Simulation summary

Experiment gives Ga2O3 (C2/m) at ambient pressure a refractive index of 1.92 (at 589 nm). Within HSE06+BSE, Ga$_2$O$_3$ (#148) (at a pressure of 9 GPa) is found to have a refractive index at 589 nm with excitons of 1.992.
Within HSE03, Al3BN2Sb2 (Cm) is found to have a theoretical band gap of 0.00 eV.
Within PET-OMat-S (machine-learned potential), Na2HgSiS4 (I-42m) (remark: without LO-TO splitting) is found to have a top optical phonon of 504 cm-1.
When SnS2 (P-3m1) is measured, the thermal conductivity is 3.45 W/(m K) (nanostructure, 16 nm, in the basal plane, 295 K, microfabricated thermoelectric measurement platform). Within rev-vdW-DF2, berndtite (SnS$_2$) (#164) (uniaxial strain ε = -3% along [1$\bar{1}$00]) is found to have a lowest optical phonon at the zone centre (negative if imaginary) of 192.0 cm⁻¹, a mean lattice thermal conductivity at 300 K of 10.55 W/(m K), a lattice thermal conductivity across the c axis at 300 K of 14.54 W/(m K) and a mean lattice thermal conductivity at 300 K with a single isotope of each element of 10.78 W/(m K).
Within r²SCAN, Ag$_4$PdNi (#47) is found to have a density of 10.55 g/cm³, a mean distance to the nearest neighbour of 2.755 Å, a lattice constant a of 2.820 Å, a lattice constant b of 3.920 Å, a lattice constant c of 8.495 Å and a mean distance from the Ni site to its 12 nearest neighbours of 2.777 Å.
When CdO (Fm-3m) is measured, the Debye temperature is 255 K (NaCl structure, diffraction, neutral-atom scattering factors, X-ray Debye-Waller factors). Within PBEsol, CdO (Fm-3m) is found to have an elastic constant C44 of 46.27 GPa, a Poisson's ratio (Hill average) of 0.351, a longitudinal speed of sound in a polycrystal of 5.061 km/s, a transverse speed of sound in a polycrystal of 2.426 km/s and an elastic Debye temperature of 345.4 K.
Within r²SCAN, CrWSb4 (I422) is found to have a net moment of 0.50 μB/atom.
Y$_4$C$_3$ (#220) was studied in PBEsol, where its lowest optical phonon at the zone centre (negative if imaginary) equals 67.23 cm⁻¹.
Within SevenNet-l3i5 (machine-learned potential), CoPdO$_2$ delafossite (at a pressure of 7.5 GPa) is found to have a volume of 11.0 Å³/atom.
Within PBEsol, CdTiTeO6 (P312) is found to have an elastic constant C33 of 132.6 GPa, an elastic constant C44 of 33.98 GPa, a Poisson's ratio (Hill average) of 0.330, a longitudinal speed of sound in a polycrystal of 5.670 km/s, a transverse speed of sound in a polycrystal of 2.855 km/s and an elastic Debye temperature of 413.1 K.
Within vdW-DF3-opt2, NaZn2AlS4 (I-42m) is found to have a bulk modulus of 61 GPa.
Within HSE06, CsTlCaBrI3 (Imm2) (remark: without LO-TO splitting) is found to have a top optical phonon of 215 cm-1.